Q: What does SevenNet-l3i5 (machine-learned potential) give for ZnMgPI in Pm (superlattice, 1/1 stacking)?
A: The cell volume per atom is 28.2 Å3/atom.

Q: What does GGA-PBE give for Cd$_{2}$PCl in P3m1?
A: The cell volume per atom is 29.8 Å3/atom.

Experiment gives FeSrO2 (P4/mmm) a volume of 13.84 Å³/atom (diffraction).
Task: estimate the GGA-PBEsol result for FeSrO$_{2}$ in P4/mmm.
Answer: cell volume per atom 12.9 Å3/atom

Task: estimate the SevenNet-l3i5 (machine-learned potential) result for SnSiGe in Pmma (1 + 1 superlattice).
Answer: cell volume per atom 25.8 Å3/atom

Experimentally, AlSb (F-43m) has a volume of 28.86 Å³/atom (diffraction).
Q: What does GGA-PBE give for cubic AlSb?
A: The cell volume per atom is 30.3 Å3/atom.

Task: estimate the PET-MAD-S 1.6 (machine-learned potential) result for ZnCdHg4S2Te4 in P3m1 (2 + 2 superlattice).
Answer: cell volume per atom 31.0 Å3/atom

Task: estimate the GGA-PBEsol result for Ni$_{2}$PtPdCo$_{2}$Fe$_{2}$ in Pmmm (superlattice, 2/2 stacking).
Answer: cell volume per atom 11.8 Å3/atom

Q: What does PBE+D3 give for CdCaCl$_{4}$ in C2/m?
A: The cell volume per atom is 26.4 Å3/atom.

Experimentally, AlN (P63mc) has a volume of 10.43 Å³/atom (diffraction).
Q: What does GGA-PBEsol give for wurtzite AlN in P63mc?
A: The cell volume per atom is 10.5 Å3/atom.

Task: estimate the MACE-MPA-0 (machine-learned potential) result for Zr3CN in R32.
Answer: cell volume per atom 15.1 Å3/atom

Task: estimate the PET-OMAD-S (machine-learned potential) result for Nb$_{2}$Ti$_{5}$Hf$_{5}$ in Pc (superlattice, 2/2 stacking).
Answer: cell volume per atom 18.9 Å3/atom

Measurements on SnSb (Fm-3m) find a volume of 28.79 Å³/atom (diffraction).
Q: What does SevenNet-0 (machine-learned potential) give for SnSb in P6/mmm (superlattice, 4/4 stacking)?
A: The cell volume per atom is 28.9 Å3/atom.

Q: What does GGA-PBE give for Sc$_{2}$PBi in R-3m?
A: The cell volume per atom is 22.7 Å3/atom.

Q: What does GGA-PBE give for PdPtSiGe in Pc (superlattice, 2/2 stacking)?
A: The cell volume per atom is 16.0 Å3/atom.

Q: What does r²SCAN give for SiGe in Pmma (superlattice, 2/2 stacking)?
A: The cell volume per atom is 21.3 Å3/atom.

Task: estimate the r²SCAN result for Al$_{2}$Pt$_{2}$Co$_{2}$NbTi in Pmmm (superlattice, 2/2 stacking).
Answer: cell volume per atom 14.0 Å3/atom

Task: estimate the PET-MAD-S 1.6 (machine-learned potential) result for InAlAsSb in Pmm2.
Answer: cell volume per atom 28.7 Å3/atom

Task: estimate the GGA-PBEsol result for TiAg$_{4}$S$_{4}$ in I-42m.
Answer: cell volume per atom 20.9 Å3/atom

Q: What does GGA-PBEsol give for In$_{6}$As$_{4}$SbP in P3m1 (superlattice, 1/1 stacking)?
A: The cell volume per atom is 28.8 Å3/atom.

Task: estimate the GGA-PBE result for Si$_{2}$CSn in Pmn2$_{1}$.
Answer: cell volume per atom 18.2 Å3/atom

Q: What does optB86b-vdW give for In2Ga2PAs3 in R3m?
A: The cell volume per atom is 25.4 Å3/atom.

Task: estimate the PET-OMAD-S (machine-learned potential) result for SnAu$_{2}$Lu$_{2}$Ge in P3m1 (superlattice, 2/2 stacking).
Answer: cell volume per atom 20.8 Å3/atom

Task: estimate the PET-OMAD-S (machine-learned potential) result for TiZrSr$_{2}$O$_{6}$ in P4/mmm (superlattice, 2/2 stacking).
Answer: cell volume per atom 13.0 Å3/atom

Q: What does SevenNet-l3i5 (machine-learned potential) give for NaAuO in Cmme?
A: The cell volume per atom is 19.6 Å3/atom.

Task: estimate the DFT-LDA result for NbZrN$_{2}$ in P4/mmm.
Answer: cell volume per atom 10.8 Å3/atom

Task: estimate the GGA-PBE result for Nb$_{2}$Ta$_{2}$AsP$_{3}$ in Cm (superlattice, 1/1 stacking).
Answer: cell volume per atom 16.4 Å3/atom

Task: estimate the PET-OMAD-S (machine-learned potential) result for Al$_{2}$SbAs in P-4m2 (superlattice, 3/3 stacking).
Answer: cell volume per atom 25.9 Å3/atom

Q: What does GGA-PBEsol give for Al$_{3}$PAs$_{2}$ in Imm2?
A: The cell volume per atom is 22.0 Å3/atom.

Task: estimate the PET-OMAD-S (machine-learned potential) result for W$_{6}$MoTa in R-3m (superlattice, 1/1 stacking).
Answer: cell volume per atom 15.9 Å3/atom

Q: What does PET-OMAD-S (machine-learned potential) give for TiZr in P-3m1 (superlattice, 2/2 stacking)?
A: The cell volume per atom is 19.6 Å3/atom.

Task: estimate the GGA-PBEsol result for MgCaAsBr in Pmm2.
Answer: cell volume per atom 31.7 Å3/atom

Q: What does r²SCAN give for PbCdCs$_{2}$Br$_{6}$ in P4/mmm (superlattice, 1/1 stacking)?
A: The cell volume per atom is 38.2 Å3/atom.